Simulation summary

1. B₂Al₃P₄As [R3m, rhombohedral], neutral P vacancy (V(P)) (site 3 of 4), periodic cell with 40 atoms: r²SCAN M_tot per cell 1 μ_B, maximum spin magnetic moment on a single atom 0.305 μ_B
2. Sb2O2BrI [P4mm], sheet, 2 layers: LDA (remark: doubtful) hole eff. mass (directional harmonic avg.) 0.476 m_0
3. CoPtRhCuAl₈ [Cmmm, orthorhombic]: PBEsol atomic volume 16.3 Å³/atom
4. Heusler TiFe₂Sn(110) [Fm3̄m, cubic], slab thickness = 4.2 Å: r²SCAN (remark: doubtful) vacuum work function 4.25 eV
5. NaI₃O₈ [P4̄, tetragonal]: SevenNet-0 (machine-learned potential) atomic volume 17.3 Å³/atom
6. Pb2CGe [R3m]: PBEsol atomic volume 25.5 Å³/atom
7. ε-indium monoselenide, sheet, 1-layer: HSE06 computed smallest direct gap 2.513 eV; vs observed: InSe (P-6m2): optical gap 1.9 eV (film, 2 layers, 300 K, photoluminescence)
8. β-quartz GeO2 [P6222]: r2SCAN+D3(BJ) atomic volume 16.3 Å³/atom; vs observed: GeO2 (P42/mnm): volume 9.26 Å³/atom (diffraction)
9. SnGe₂ [P3m1, trigonal], neutral Sn vacancy (V(Sn)) (site 2 of 2), periodic cell with 24 atoms: SCAN DOS near EF (about ±0.4 eV) 0.271 states/eV per atom
10. Sn₃SiS₈, sheet: PBEsol E_vac − E_CBM 5.42 eV
11. NbSe₂ (niobium diselenide) [P6₃/mmc, hexagonal], sheet, number of layers: 2: LDA (remark: doubtful) vacuum work function 5.83 eV
12. Pt₃PdSi₄ [Pm, monoclinic], Au at the Pd position (Au(Pd)), on 1 of 4 sublattice sites: PBE lattice parameter a 5.668 angstrom, b 3.627 angstrom, cell length c 6.010 angstrom, average distance from the impurity site to the 10 nearest atoms 2.744 angstrom, volume change per atom 0.924 %
13. Zn₃CdTe₂Se₂ [Cmm2, orthorhombic]: Stillinger-Weber (force field) GH 28.59 GPa, Hill Young's modulus EH 74.64 GPa, largest normal-mode wavenumber at the simulation cell's Brillouin-zone center 306.7 cm^-1, E_mix (ref. Zn₃CdTe₄ and Zn₃CdSe₄, both P4̄3m) 17.78 meV per atom, ν_VRH 0.305, speed of sound (longitudinal, polycrystalline) 4.274 km/s
14. Al₃PAs₂ [I4̄m2, tetragonal], neutral P vacancy (V(P)), periodic cell with 30 atoms: PBEsol M_tot per cell 1 μ_B, maximum spin magnetic moment on a single atom 0.044 μ_B
15. Zr₃Ti₂N₅ [C2/m, monoclinic]: PBEsol computed E_gap 0.00 eV
16. antiperovskite Mn₃AlN [Pm3̄m, cubic]: LDA DOS near EF (about ±0.4 eV) 0.847 states/eV per atom, spin polarization ratio near the Fermi energy -15.52 %, maximum spin magnetic moment on a single atom 0.891 μ_B
17. PbSnTe₂(110) [P4/mmm, tetragonal], slab thickness = 13.0 Å: RPBE ionisation energy 4.16 eV
18. PtCuAl₄ [R3̄m, rhombohedral]: PET-OMAD-S (machine-learned potential) atomic volume 16.4 Å³/atom
19. ScOs₂ [P6₃/mmc, hexagonal], Ti at the Sc position (Ti(Sc)), on 1 of 12 sublattice sites: optB86b-vdW (remark: doubtful: it includes the strain energy of another functional's geometry) ΔE_sub 0.73 eV
20. In [I4/mmm]: PBEsol atomic volume 25.5 Å³/atom; vs observed: volume 25.49 Å³/atom (diffraction)
21. SnSSe [Imma], (110) surface, 10.6 Å film: r²SCAN E_vac − E_CBM 5.20 eV
22. SnGe₃Se₄ [P2₁/m, monoclinic], sheet, number of layers: 2: rev-vdW-DF2 conduction-band effective mass 0.20 m_0
23. Cu2InAlO4 [C2/m], (010) surface, 6.2 Å film: WC (remark: doubtful: it includes the strain energy of another functional's geometry) E_surf 1.08 J/m^2
24. Ti3CN2 [Cmmm], (010) surface, 19.1 Å film: rev-vdW-DF2 (remark: doubtful: it includes the strain energy of another functional's geometry) E_surf 1.87 J/m^2